Q: What does HSE06 hybrid DFT give for stannite Cu2CdSnSe4 (space group I-42m) (+4.5% uniaxial strain along [001])?
A: The volume is 25 Å³ per atom.
In the lab, unstrained Cu2CdSnSe4 (I-42m) shows a volume of 24.26 Å³/atom (diffraction).

Task: estimate the SCAN result for Al4PAs2Sb (space group I-42m).
Answer: mean electron effective mass 0.26 electron masses

Task: estimate the DFT-LDA result for hafnium silicon selenide (space group P4/nmm).
Answer: theoretical band gap 0.0 eV

Task: estimate the HSE06 hybrid DFT result for full-Heusler YPd₂Sn (at 7.5 GPa).
Answer: lowest optical phonon at the zone centre (negative if imaginary) 75.91 cm⁻¹